At the DFT (r2SCAN) level, thallium silver telluride (TlAgTe) (P4/nmm) (remark: without LO-TO splitting) shows an ω_max(Γ) of 107 cm-1. According to DFT (r2SCAN), nickel hafnium selenide (NiHfSe2) (P3m1) (remark: without LO-TO splitting) has an ω_max(Γ) of 242 cm-1. According to DFT (r2SCAN), LuHfO3F (P-1) (remark: without LO-TO splitting) has an ω_max(Γ) of 707 cm-1. At the r²SCAN+rVV10 level, ScPS4 (P-1) (remark: without LO-TO splitting) shows an ω_max(Γ) of 606 cm-1. According to DFT (r2SCAN), half-Heusler ZrPdSn (remark: without LO-TO splitting) has an ω_max(Γ) of 195 cm-1. According to DFT (r2SCAN), cadmium tin fluoride (CdSnF6) (R-3) (remark: without LO-TO splitting) has an ω_max(Γ) of 605 cm-1. At the DFT (r2SCAN) level, calcium titanium oxide (Ca2Ti3O8) (C2/m) (remark: without LO-TO splitting) shows an ω_max(Γ) of 697 cm-1. According to DFT (r2SCAN), potassium tin fluoride (KSnF3) (R3c) (remark: without LO-TO splitting) has an ω_max(Γ) of 467 cm-1. At the DFT (r2SCAN) level, TlAcSe2 (R-3m) (remark: without LO-TO splitting) shows an ω_max(Γ) of 141 cm-1. At the r²SCAN+rVV10 level, sodium thallium aluminum selenide (NaTlAl2Se4) (I422) (remark: without LO-TO splitting) shows an ω_max(Γ) of 409 cm-1. At the DFT (r2SCAN) level, sodium lithium zinc sulfide (NaLiZnS2) (P3m1) (remark: without LO-TO splitting) shows an ω_max(Γ) of 441 cm-1. At the DFT (r2SCAN) level, zirconium titanium oxide (ZrTiO4) (Pc) (remark: without LO-TO splitting) shows an ω_max(Γ) of 862 cm-1. In experiments on ZrTiO4 (zirconium titanate, Zr/Ti disordered, Pbcn), the highest zone-centre phonon is 790 cm⁻¹ (powder, Raman spectroscopy). At the DFT (r2SCAN) level, potassium sodium silver chloride (KNaAg2Cl4) (P4/mmm) (remark: without LO-TO splitting) shows an ω_max(Γ) of 276 cm-1. According to DFT (r2SCAN), calcium indium aluminum sulfide (CaInAlS4) (I-4) (remark: without LO-TO splitting) has an ω_max(Γ) of 447 cm-1. At the r²SCAN+rVV10 level, lithium aluminum fluoride (LiAlF4) (Cccm) (remark: without LO-TO splitting) shows an ω_max(Γ) of 699 cm-1. According to hybrid DFT (HSE06), CaBiO2Br (P21/m) (remark: without LO-TO splitting) has an ω_max(Γ) of 581 cm-1. According to DFT (r2SCAN), SrTeO3 (R3c) (remark: without LO-TO splitting) has an ω_max(Γ) of 731 cm-1. According to DFT (r2SCAN), SnGe2S3 (P3m1) (remark: without LO-TO splitting) has an ω_max(Γ) of 363 cm-1. At the r²SCAN+rVV10 level, NaBa3Cl7 (P63) (remark: without LO-TO splitting) shows an ω_max(Γ) of 276 cm-1. At the DFT (r2SCAN) level, barium strontium zirconium oxide (Ba2SrZr2O7) (I4/mmm) (remark: without LO-TO splitting) shows an ω_max(Γ) of 724 cm-1. According to r²SCAN+rVV10, sodium lithium aluminum fluoride (Na2LiAlF6) (R3) (remark: without LO-TO splitting) has an ω_max(Γ) of 599 cm-1. According to DFT (r2SCAN), NaAsF6 (I4/m) (remark: without LO-TO splitting) has an ω_max(Γ) of 689 cm-1. According to DFT (r2SCAN), UO2(SO3) (P21/m) (remark: without LO-TO splitting) has an ω_max(Γ) of 989 cm-1. According to DFT (r2SCAN), TiPN3 (Cc) (remark: without LO-TO splitting) has an ω_max(Γ) of 1069 cm-1. At the DFT (r2SCAN) level, ThGeO4 (P-43m) (remark: without LO-TO splitting) shows an ω_max(Γ) of 916 cm-1. According to hybrid DFT (HSE06), ZrNF (P21/c) (remark: without LO-TO splitting) has an ω_max(Γ) of 822 cm-1. At the DFT (r2SCAN) level, PbHfO3 (R3c) (remark: without LO-TO splitting) shows an ω_max(Γ) of 807 cm-1. According to DFT (r2SCAN), MgIn2Se4 (P-1) (remark: without LO-TO splitting) has an ω_max(Γ) of 310 cm-1. According to hybrid DFT (HSE06), Rb2HfF6 (P-3m1) (remark: without LO-TO splitting) has an ω_max(Γ) of 587 cm-1. At the r²SCAN+rVV10 level, K2Na2Se3S3 (P1) (remark: without LO-TO splitting) shows an ω_max(Γ) of 373 cm-1. According to r²SCAN+rVV10, Ge2TeI2 (P-3m1) (remark: without LO-TO splitting) has an ω_max(Γ) of 178 cm-1. According to DFT (r2SCAN), K3(CO3)F (R3m) (remark: without LO-TO splitting) has an ω_max(Γ) of 1382 cm-1.